compound; space group; system; method; atomic volume [Å³ per atom]; experimental value
ordered Sc0.25In0.25Al0.5N; R-3m, rhombohedral; (0001) in-plane biaxial strain of -3.6%; PET-OMAD-S (machine-learned potential); 9; -
InHOSe; P21/m, monoclinic; -; r²SCAN; 17; -
BSF; P21/m, monoclinic; -; r2SCAN+D3(BJ); 15; -
theta-MnN; -; -; optPBE-vdW; 9; -
Sb4GaNAs4; I-4, tetragonal; -; r²SCAN; 25; -
ordered Sn0.25Ge0.25Si0.5O2; C2/m, monoclinic; -; PET-OMAD-S (machine-learned potential); 9; -
PdAgO2; Pmmm, orthorhombic; -; LDA; 13; -
MgZn2Te3; C2221, orthorhombic; -; r²SCAN; 30; -
KScTe2; P-3m1, trigonal; -; PBEsol; 32; -
γ-CuI; F-43m, cubic; -; r²SCAN; 27; volume = 27.74 Å³/atom (diffraction)
Cu2TiSe3; C2/m, monoclinic; -; PBEsol; 19; -
AuAgCuZn; F-43m, cubic; -; LDA; 14; -